Simulation summary

When rutile magnesium fluoride ((001) in-plane biaxial strain of +1%) is calculated with PBE (remark: without LO-TO splitting), the maximum zone-center phonon frequency (no LO-TO splitting) is 481 cm⁻¹. Experimentally, unstrained MgF2 (rutile, P42/mnm) has a highest zone-centre phonon of 511.2 cm⁻¹ (single crystal, 300 K, Raman spectroscopy). When a two-dimensional structure of CdMgCl₄ (uniaxially strained in-plane by +1%, normal to a shortest lattice vector) is calculated with r2SCAN, the CBM depth below vacuum is 3.2 eV. We ran PBEsol on Ag₂LiNaSe₂ (P4mm) and found that its ΔEf is -0.6 eV/atom. When NbTaAg₂O₆ (R3) is calculated with SevenNet-0 (machine-learned potential), the modulus of rigidity (Hill average) is 19.30 GPa, the modulus of elasticity (Hill average) is 55.05 GPa, the C11 is 176.3 GPa, the C12 is 112.7 GPa, the C13 is 91.05 GPa and the C33 is 174.7 GPa. We ran PBEsol on Ce₂BeAs₂Te (P6̄m2) and found that its a-axis lattice constant is 4.476 Å, its unit cell dimension c is 10.63 Å, its density is 5.100 g/cm3, its mean nearest-neighbour (NN) spacing is 2.534 Å, its shortest Be–neighbor distance in the first coordination shell is 2.064 Å and its longest center-to-vertex distance in the Be coordination polyhedron is 2.064 Å. We ran AM05+U on Zn₂Mg₂S₃Se (P3m1) and found that its computed band gap is 2.3 eV. We ran rev-vdW-DF2 on Sn₃MgO₄ (I4mm) and found that its computed smallest direct gap is 2.014 eV. We ran LDA on GeSi₄C (Imm2) (+2% axial strain in the [001] direction) and found that its average DOS within approximately ±0.2 eV of the Fermi level is 0.069 states/eV per atom, its strain energy per atom is 3.189 meV per atom and its σ (uniaxial, tension positive) is 3.084 GPa. We ran LDA on NbWMo2Se8 (P-6m2) (+1.5% uniaxial strain along [1-100]) and found that its average DOS within approximately ±0.4 eV of the Fermi level is 0.229 states/eV per atom. When Cu₄PdLa (R3m) (under 3 GPa) is calculated with RPBE, the average DOS within approximately ±0.2 eV of the Fermi level is 0.493 states/eV per atom. When Y₄SbO₄Cl (P2/m) is calculated with MACE-MPA-0 (machine-learned potential), the frequency of the lowest Γ-point optical mode (negative values denote imaginary frequencies) is -62.47 cm⁻¹. When In₈Se₇S (P3m1) is calculated with LDA, the cell volume per atom is 28 Å^3/atom. When Zn₃BeO₄ (Cm) is calculated with MACE-MPA-0 (machine-learned potential), the ΔEf is -1.8 eV/atom. We ran HSE06@PBE on Al₂Ga₂Sb₃As (R3m) ((112̄0) in-plane biaxial strain of +0.5%) and found that its computed smallest direct gap is 0.841 eV. We ran PBEsol on FeAgSrO₃ (P2/m) and found that its cell volume per atom is 14 Å^3/atom. We ran PBE on manganese(II) sulfide (R3̄m) and found that its largest local magnetic moment (spin contribution) is 4.458 Bohr magnetons. When MnS (α, Fm-3m) is measured, the ordered moment is 5 μB (for Mn, low temperature, neutron diffraction). When In₂SeS (P6̄m2) is calculated with PBE+D4 (remark: without LO-TO splitting), the maximum zone-center phonon frequency (no LO-TO splitting) is 276 cm⁻¹. We ran PBE+U on TlNiO2F2 (P21/m) and found that its cell volume per atom is 12 Å^3/atom. When TiHf (Pm3̄m) is calculated with PBEsol, the ΔEf is 0.1 eV/atom. We ran PET-OMat-S (machine-learned potential) on RhW (Pm3̄m) (remark: doubtful: the cell is unstable against strain in DFT) and found that its C11 is -30.14 GPa, its C12 is 381.5 GPa and its C44 is 43.28 GPa. When Mg₄TeSe₃ (R3m) is calculated with PBE, the a-axis lattice constant is 4.326 Å, the unit cell dimension c is 42.48 Å, the density is 3.340 g/cm3, the mean nearest-neighbour (NN) spacing is 2.618 Å, the shortest Se–neighbor distance in the first coordination shell is 2.595 Å and the longest center-to-vertex distance in the Se coordination polyhedron is 2.627 Å. When PbSiCSn (R3m) (shear strain of +1.5% between the [11̄00] and [0001] directions) is calculated with r²SCAN+rVV10, the average DOS within approximately ±0.2 eV of the Fermi level is 0.339 states/eV per atom, the average band velocity magnitude at EF is 8.522 10⁵ m/s, the strain energy per atom is -0.119 meV per atom and the tangential stress is -0.091 GPa. When a two-dimensional structure of SnGeSSe (uniaxial Δa/a0 = -1%, with a the shortest lattice vector) is calculated with PBEsol, the CBM depth below vacuum is 3.9 eV. We ran GFN1-xTB (tight binding) on Si₂GeSn (R3m) (-0.5% axial strain in the [0001] direction) and found that its cell volume per atom is 25 Å^3/atom. We ran PBEsol on Al₂Ir (P4/mmm) and found that its cell volume per atom is 17 Å^3/atom. When Si₂CGe (P4̄m2) is calculated with r2SCAN, the a-axis lattice constant is 3.456 Å, the unit cell dimension c is 5.050 Å, the density is 3.877 g/cm3 and the mean nearest-neighbour (NN) spacing is 2.075 Å. We ran PBEsol on CuSiO3 (Imm2) and found that its average DOS within approximately ±0.2 eV of the Fermi level is 0.430 states/eV per atom, its DOS spin polarization near EF is -47.79 % and its largest local magnetic moment (spin contribution) is 0.512 Bohr magnetons. We ran PBE on Ni₃Pt₅Ge₂Si₆ (Pm) and found that its a-axis lattice constant is 5.543 Å, its b-axis lattice constant is 3.537 Å, its unit cell dimension c is 11.88 Å, its density is 10.44 g/cm3, its mean nearest-neighbour (NN) spacing is 2.387 Å and its β (conventional cell) is 90.14 °. When Ta3V3B8 (Cm) is calculated with PBEsol, the average DOS within approximately ±0.4 eV of the Fermi level is 0.344 states/eV per atom. We ran r2SCAN on alpha-calcium (under 4 GPa) and found that its average DOS within approximately ±0.2 eV of the Fermi level is 1.054 states/eV per atom. We ran LDA on In3AlAs4 (Cm) (Cm order with 46% unlike pairs) and found that its total energy minus that of the Cm configuration in which 42% of pairs are unlike is -2.977 meV per atom. When zinc oxide is calculated with rigid-ion Morse (force field), the modulus of rigidity (Hill average) is 39.18 GPa, the modulus of elasticity (Hill average) is 108.2 GPa, the C11 is 213.2 GPa, the C12 is 140.1 GPa, the C13 is 121.1 GPa and the C33 is 178.0 GPa. In the lab, it shows a shear modulus of 45.6 GPa (ceramic, pore-free), a Young's modulus of 123 GPa, a C11 of 207 GPa (wurtzite, 298 K), a C12 of 117.7 GPa (hexagonal), a C13 of 104 GPa (zincite, single crystal, 298 K) and a C33 of 211 GPa.